Simulation summary

According to GW (G0W0@PBEsol), Br1 Cl1 Li2 in P3m1, trigonal (+2% equibiaxial strain in (0001), other strain components zero) has a computed minimum direct energy gap of 7.690 eV.

According to GW (G0W0@PBE), cubic cadmium difluoride (at the lattice parameters of CaF2) has a computed minimum direct energy gap of 5.881 eV. Experimentally, unstrained CdF2 (Fm-3m) has a smallest direct gap of 8.7 eV.

At the DFT (LDA) level, La1 Mg1 O4 Y1 in I4mm, tetragonal shows a computed minimum direct energy gap of 2.776 eV.

At the GW (G0W0@PBE) level, zinc-blende aluminum monophosphide ((110) biaxial strain, ε = +1.2%) shows a computed minimum direct energy gap of 3.671 eV. As measured, unstrained AlP (F-43m) has a smallest direct gap of 3.6 eV (298 K, at zone centre).

According to DFT-HSE06, H1 O2 Sc1 in Cmc2_1, orthorhombic (at a pressure of 4 GPa) has a computed minimum direct energy gap of 6.250 eV.

At the DFT-HSE06 level, wurtzite aluminium nitride in P6_3mc, hexagonal ((0001) biaxial strain, ε = +1%) shows a computed minimum direct energy gap of 5.164 eV. In experiments on unstrained AlN (2H, P63mc), the band gap is 6.2 eV (300 K).

According to PBE+D3(BJ), Mg3CdZn2O6 in P3m1 (+1% uniaxial strain along [11-20], other dimensions held) has a computed minimum direct energy gap of 0.631 eV.

At the optB88-vdW level, Ba2TiSnO6 in P4/mmm (+2.4% biaxial strain in the (001) plane) shows a computed minimum direct energy gap of 2.449 eV.